crystal, space group, system, theory, formation energy [eV per atom], expt.
orthorhombic Sc3Mg2, "Cmcm, orthorhombic", -, r2SCAN+rVV10, -0.02, -
ScTa2O6, P321, -, r²SCAN, -3.18, -
triclinic Ag3(CO3)2, "P-1, triclinic", -, HSE, -0.80, -
CaPd2P2, I4/mmm, -, r²SCAN, -0.92, -
Cu16Cd8Sn7RuTe16S16, Fmm2, -, r2SCAN+rVV10, -0.32, -
cubic HfZrRu2, "Fm-3m, cubic", -, r²SCAN, -0.80, -
tetragonal AgInTe2, "P-4m2, tetragonal", -, r2SCAN+rVV10, -0.32, "AgInTe2 (I-42d): formation enthalpy = -115.1 kJ/mol (powder, 298 K, solid-state EMF at 420-489 K)"
Ti3O5, C2/m, -, r2SCAN+U, -3.19, formation enthalpy = -584 kcal/mol (298 K)
rhombohedral Ti12Ga8N3, "R32, rhombohedral", treated as non-magnetic, r²SCAN, -0.87, -
rhombohedral Nd3HoO6, "R-3, rhombohedral", -, r²SCAN, -3.71, -
tetragonal Ta3In, "P4/mmm, tetragonal", -, r2SCAN+rVV10, -0.01, -
TiWNi6, P-6m2, -, r²SCAN, -0.24, -
monoclinic Sc6Se2S3, "C2/m, monoclinic", -, r2SCAN+rVV10, -1.83, -
ferberite (FeWO4), -, -, r2SCAN+U, -2.04, "formation enthalpy = -1182.8 kJ/mol, or -2.0432 eV/atom (monoclinic, 298 K)"
Sc3PbN, Pm-3m, -, r2SCAN+rVV10, -1.23, -
AgNbO3, C2/m, -, r²SCAN, -2.06, -
triclinic Ba8Sr7NdBi8In8O48, "P1, triclinic", -, GGA-PBEsol, -2.01, -
CaCu5-type LaCu5, "P6/mmm, hexagonal", -, r²SCAN, -0.14, formation enthalpy = -75.7 kJ/mol (298 K)
orthorhombic GdMnO3, "Pnma, orthorhombic", -, r2SCAN+U, -2.98, -
triclinic Sr7Al16GeSi16O64, "P1, triclinic", -, GGA-PBEsol, -2.99, -
Na2Zr4(NO4)(PO4)5, C2, no spin, HSE, -2.58, -
TiNiSi-type YPdAl, -, -, r²SCAN, -0.92, -
KBaVS4, Pnma, -, r2SCAN+rVV10, -1.63, -
orthorhombic ZrPdAs, "Pmmn, orthorhombic", -, r²SCAN, -0.99, -
rhombohedral InSiSe3, "R-3, rhombohedral", -, rev-vdW-DF2, -0.48, -
monoclinic Na5Hg2, "C2/c, monoclinic", -, r²SCAN, -0.16, Na5Hg2 (phase not stated): formation enthalpy = -93.8 kJ/mol
Ti2Cr3Si, P63/mmc, -, r²SCAN, -0.22, -
MgCl4, R-3m, -, r2SCAN+rVV10, -1.38, -
trigonal Zn35FeO36, "P3m1, trigonal", -, r²SCAN, -1.62, -
PbCu16Cd7Si8Se24S8, Cm, -, r2SCANh, -0.55, -
monoclinic Cu2In2Te3S, "C2, monoclinic", -, r²SCAN, -0.41, -
CaGeO3 perovskite, "Pnma, orthorhombic", -, r2SCANh, -2.48, "CaGeO3 (P-1): formation enthalpy = -1280 kJ/mol (298 K, thermochemical tables)"